TaNbMo4 (space group P-3m1); SCAN+rVV10; calculated band gap: 0.00 eV
Pt3Li2 (space group P-3m1); PET-MAD-S 1.6 (machine-learned potential); lowest optical phonon at the zone centre (negative if imaginary): 29.75 cm⁻¹
TaGe2 (space group P6222), at 15 GPa; r2SCAN+SOC; volume: 14.8 Å³/atom [measured: TaGe2 (P6222) at ambient pressure: volume 15.79 Å³/atom (diffraction)]
BaSrGa4O8 (space group P-31m); DFT-HSE06; calculated band gap: 4.60 eV